- TiZn (P4/mmm, tetragonal): r²SCAN+rVV10 mean atomic volume 15.0 Å^3/atom
- ScAsTe (Pnma): MACE-MPA-0 (machine-learned potential) mean atomic volume 22.7 Å^3/atom
- Fe2P2O7 (ferrous pyrophosphate) (C2/m, monoclinic): PBEsol mean atomic volume 10.9 Å^3/atom; vs expt.: Fe2P2O7 (P21/c): volume = 10.37 Å³/atom (296 K, diffraction)
- TaVFe (Imma, orthorhombic): PET-OMat-S (machine-learned potential) mean atomic volume 13.9 Å^3/atom
- CaPtCuGa2 (P4/nmm, tetragonal): PET-OMat-S (machine-learned potential) mean atomic volume 18.8 Å^3/atom
- LaGa2Ge2 (P-3m1, trigonal): PET-OMat-S (machine-learned potential) mean atomic volume 23.4 Å^3/atom
- CoPd5 (Cmmm, orthorhombic): PET-OMat-S (machine-learned potential) mean atomic volume 14.7 Å^3/atom
- ScIrAl2 (Cmcm, orthorhombic): SevenNet-0 (machine-learned potential) mean atomic volume 17.2 Å^3/atom
- GeSi3 (Pmmn, orthorhombic): PBEsol mean atomic volume 20.6 Å^3/atom
- Sc4Li2Al3Ga (Amm2): GAM (remark: doubtful: it relaxed to a cell whose proportions differ from the given one's by over 8%) mean atomic volume 18.9 Å^3/atom
- Cs2CuAgO2 (Fmmm, orthorhombic): r²SCAN mean atomic volume 25.8 Å^3/atom
- gamma-manganese dioxide (C2/m, monoclinic): SevenNet-0 (machine-learned potential) (remark: not the ground state) mean atomic volume 10.4 Å^3/atom; vs expt.: volume = 9.73 Å³/atom (diffraction)